Simulation summary

- C24H22FeN4O2 in P-1, no. 2: r²SCAN+rVV10 V/N 8.9 Å3/atom
- La4Cu3Bi8 in P-4m2, no. 115: r²SCAN+rVV10 V/N 27.9 Å3/atom
- Cs2K2NaReO6 in C2/m, no. 12: DFT-r2SCAN V/N 17.9 Å3/atom
- Ag5Au5In in P-1, no. 2: DFT-r2SCAN V/N 18.4 Å3/atom
- La3InB in Pm-3m, no. 221: DFT-r2SCAN V/N 30.6 Å3/atom
- TiNb2Ga2 in P4/mbm, no. 127: DFT-r2SCAN V/N 16.6 Å3/atom
- GeO2 in Ima2, no. 46: DFT-r2SCAN V/N 19.2 Å3/atom [experiment: GeO2 (P42/mnm): volume 9.21 Å³/atom (diffraction)]
- Mg4Au5Al in P4/mmm, no. 123: DFT-r2SCAN V/N 17.2 Å3/atom